## Ag2HgI4 [P-42m]
r²SCAN+rVV10 results
volume: 36.6 Å^3/atom
measured: volume 36.41 Å³/atom (diffraction)

## Ti2Os [Cmcm, no. 63]
PBEsol results
mass density: 10.59 g/cm^3
density of states at the Fermi energy: 0.79 per eV per atom

## ZnBe(CN2)2 [C222, no. 21]
evGW0 results
calculated E_g: 5.68 eV

## LuY(BO3)2 [R-3, no. 148]
r²SCAN, averaged at 300 K results
average hole effective mass: 1.80 m_0

## NaSr2Cu2I2 [P-6m2, no. 187]
r²SCAN results
E_form: -0.88 eV per atom

## LiMgSn4 [P4/mmm, no. 123]
r²SCAN results
magnetization M: 0.00 μ_B/atom

## LiAlH4 [I41/a], gap: HSE06
the Bethe-Salpeter equation (on r²SCAN's bands) results
BSE binding energy of the lowest singlet exciton: 0.567 eV
E(first bright exciton) − E(S_1): 293 meV
total oscillator strength per unit volume of the lowest-energy bright exciton: 0.66 per nm³
oscillator strength f of the lowest-energy bright exciton, maximized over light polarization: 2.0 per nm³
energy of the lowest singlet exciton relative to the lowest triplet: 173.2 meV

## Rh6BiSbAs3 [P-6m2]
PBE results
volume: 16.7 Å^3/atom

## BaLaBiSeS3 [Pnma, no. 62]
r²SCAN results
magnetization M: 0.00 μ_B/atom

## IrTeI [C2/m, no. 12]
r²SCAN results
electron DOS mass: 1.28 m_0
effective electron mass m_n* in the direction of lowest mass: 0.33 m_0
maximum directional electron effective mass: 0.72 m_0
energy separation to the next conduction band at the CBM: 0.56 eV
m*_DOS,h: 1.16 m_0
hole effective mass in the lightest direction: 0.55 m_0

## PbHfO3 [P4mm, no. 99]
r²SCAN results
magnetization M: 0.00 μ_B/atom

## TlAl3(BO3)4 [R32, no. 155]
DD-r²SCANH with spin-orbit coupling results
calculated E_g: 4.56 eV

## HgInTe2Br [Pmn2_1, no. 31]
r²SCAN+rVV10 results
mass density: 6.05 g/cm^3
ΔE vs. competing phases: 30 meV/atom
cohesion energy: 2.44 eV per atom

## SiB3N3H4 [P2_1/c, no. 14]
HSE06 results
calculated E_g: 5.56 eV

## NaIO3 [R3c, no. 161]
G0W0 with spin-orbit coupling results
calculated E_g: 4.90 eV

## Lu3ScPd4 [Im-3m, no. 229], wavelength: 633, thickness: 10
PBEsol results
mean absorption cross section per unit volume of a small sphere in water at wavelengths from 700 to 1350 nm: 6.4 μm² per μm³
mean interband contribution to Im ε between 800 and 2500 nm: 9.0

## Ba2Pt [R-3m, no. 166]
r²SCAN+rVV10 results
α_sol (flat surface): 56 %
localized surface plasmon resonance quality factor −ε_1/ε_2 at 1064 nm: 0.22
reflectivity at 1064 nm: 54 %
visible light transmission (VLT) at 10 nm film thickness: 54 %
absolute reflectance anisotropy between polarizations at 1064 nm: 6 points
middle principal plasma frequency normalised by the highest: 0.98

## Hf3B2N2 [P-6m2]
r²SCAN results
volume: 10.9 Å^3/atom

## LaSi2 [P6/mmm, no. 191]
r²SCAN results
Allen-Dynes logarithmic average frequency ω_ln calculated with the r2SCAN functional: 16.0 meV
defect-free London length λ_L with the r2SCAN functional: 46 nm
intrinsic coherence length ξ_0 from r²SCAN: 31 nm
relative width of the superconducting gap distribution on the Fermi surface (r2SCAN functional): 17 %
λ⟨ω²⟩ (r2SCAN): 621 meV²

## NbH [Cmme, no. 67]
r²SCAN with the coupling to phonons results
r2SCAN Sommerfeld coefficient: 1.37 mJ/(mol K²)

## MoNiB2 [Amm2]
phonons alone in r²SCAN, at 300 K results
mean free path of conduction electrons at 300 K with the r2SCAN meta-GGA: 5.5 nm

## YGe2 [I4_1/amd, no. 141]
r²SCAN results
volume: 21.7 Å^3/atom

## CaIn2As2 [P6_3/mmc, no. 194]
r²SCAN+rVV10 results
magnetization M: 0.00 μ_B/atom

## DyMgCu [P-62m, no. 189]
r²SCAN results
mass density: 6.60 g/cm^3
ΔE vs. competing phases: 0 meV/atom
density of states at the Fermi energy: 0.73 per eV per atom

## Heusler Li2CaSn
r²SCAN+rVV10 results
volume: 20.5 Å^3/atom

## Cu3TiSe4 [P-43m]
PBEsol with the coupling to phonons results
linear specific heat coefficient: 29.43 mJ/(mol K²)

## Pb2PoSe [R-3m]
r²SCAN, of the electrons alone, at long wavelengths results
optical birefringence: 0.135
refraction index: 4.957

## CsRb2Au3As2 [R-3m, no. 166]
r²SCAN+rVV10 results
calculated E_g: 1.39 eV

## Na2Ca2Rh3H12 [Fmmm]
PBEsol results
electron-phonon resistivity at 300 K: 3.5 μΩ-cm

## Ca4Pd7Ge6 [Im-3m]
PBEsol results
average linear CTE at 300 K from full quasi-harmonic PBEsol calculations: 20.4 ×10⁻⁶ K⁻¹
fraction of the positive thermal expansion canceled by negative-Grüneisen modes at 300 K (PBEsol): 0.0 %

## BaBiO2Cl [Cmcm, no. 63]
r²SCAN, Reuss's bound at 300 K results
r2SCAN Reuss-averaged bulk modulus at 300 K: 35 GPa

## Li9Cr2F15 [P-1]
r²SCAN+U results
mass density: 3.07 g/cm^3
ΔE vs. competing phases: 14 meV/atom